DFT results

1. MnP-type PdSi [Pnma], (100) surface, 11.1 Å film: WC WF 4.8 eV
2. ordered Si0.5Sn0.5(010) surface [Amm2, orthorhombic], 15.0 Å layer with hydrogen surface passivation: PBE WF 4.1 eV
3. Al2NP(10-10) surface [R-3m, rhombohedral], t_film = 3.6 Å: PBEsol WF 4.5 eV
4. WTa, slab model of the (100) surface, ~8 Å thick: PBE WF 4.0 eV
5. copper, slab model of the (0001) surface, roughly 14 Å in thickness, outermost Cu sites occupied by Ag: optB88-vdW (remark: doubtful) WF 4.9 eV
6. TaNbC2 [P-6m2], (11-20) surface, 3.7 Å film: r2SCAN WF 3.9 eV
7. Pt2Mo-type Ni2V(110) surface, t_film = 10.2 Å: PBEsol WF 5.0 eV
8. GeSi2C2Sn(100) surface [Imm2, orthorhombic], t_film = 4.7 Å: r2SCAN WF 4.7 eV
9. BiSb3O4Br4, Pb substituting for Sb (site 2 of 2) in a sheet, 1 in 6: WC (remark: doubtful) WF 6.6 eV
10. fluorite-type lanthanum dihydride(111) surface [Fm-3m, cubic], t_film = 9.7 Å: PBEsol WF 2.7 eV
11. rhombohedral graphite (C) [R-3m], sheet, 3 layers: vdW-DF (remark: doubtful) WF 4.4 eV [experiment: C (graphene, P63/mmc): work function = 4.6 eV (monolayer)]
12. TiAl2 [Cmmm], (010) surface, 6.1 Å film: PBEsol WF 4.3 eV
13. RuMoSi(110) surface [F-43m, cubic], t_film = 6.1 Å: LDA WF 4.4 eV
14. GaNi2As(100) surface [Pmn21, orthorhombic], t_film = 6.9 Å: PBEsol WF 4.7 eV
15. fcc indium(001) surface, t_film = 11.7 Å: PBEsol WF 4.1 eV [experiment: In (I4/mmm): work function = 4.12 eV]
16. ScGeBiTe4 [R3m, rhombohedral], freestanding sheet, 2 monolayers: LDA (remark: doubtful) WF 3.7 eV